First-principles data

DFT (PBEsol) gives Pd2NiSn (space group P4/mmm) a volume of 14.7 Å³/atom. vdW-DF-cx gives SrSnS₃ (space group #221) (at 12 GPa) a volume of 22.2 Å³/atom. revM06 gives CsAgS₃ (space group #15) (+2% biaxial strain in the (001) plane) a calculated band gap of 3.98 eV. DFT (PBEsol) predicts that CsRbNaYCl₆ (space group #216) (-1.6% biaxial strain in the (001) plane) (remark: doubtful) has a hole mass (harmonic mean over directions) of 1.624 m_e. EAM (force field) gives Au3Mg (space group I4/mmm) (-1% uniaxial strain along [001]) a volume of 17.6 Å³/atom. Experiment gives unstrained Au3Mg (Cmcm) a volume of 16.92 Å³/atom (diffraction). DFT (PBEsol) gives Zr2Ir3CuSi4 (space group P-4m2) a lowest optical phonon at the zone centre (negative if imaginary) of 69.85 cm⁻¹. PET-OMat-S (machine-learned potential) predicts that Ni₄AgAl₃ (space group #123) has a shear modulus (Hill average) of 51.71 GPa, a Young's modulus (Hill average) of 139.5 GPa, an elastic constant C11 of 236.9 GPa, an elastic constant C12 of 81.08 GPa, an elastic constant C13 of 144.7 GPa and an elastic constant C33 of 171.7 GPa. DFT (PBEsol) predicts that Ba₂FePbO₆ (space group #225) (remark: not the ground state) has a formation energy of -1.89 eV/atom. DFT (PBEsol) predicts that ZrIr6Al (space group P4/mmm) (+1% uniaxial strain along [001]) has a volume of 14.6 Å³/atom. HSE12 predicts that MnBr₂Cl (space group #40) has a calculated band gap of 0.00 eV. rev-vdW-DF2 predicts that TeAsCl (space group #156) has a bulk modulus of 32 GPa. DFT (PBEsol) gives CaInVF₆ (space group #149) a volume of 17.3 Å³/atom. PET-OMAD-S+D3(BJ) (machine-learned potential) predicts that ordered Mg₀.₄Cd₀.₄Zn₀.₂S (space group #1) (P1 order with 55% unlike pairs) has a formation energy of -1.03 eV/atom. hybrid DFT (HSE06) predicts that TaPt (space group #221) has a calculated band gap of 0.00 eV. When TaPt (phase not stated) is measured, the band gap is 0 eV (a metal, no gap). PET-OMat-S (machine-learned potential) gives TiCo₈ (space group #139) (-0.8% uniaxial strain along [001]) a volume of 11.3 Å³/atom. hybrid DFT (HSE06) gives Rb₂ZnSnTe₄ (space group #121) (-1.5% uniaxial strain along [001], other dimensions held) a calculated band gap of 1.57 eV.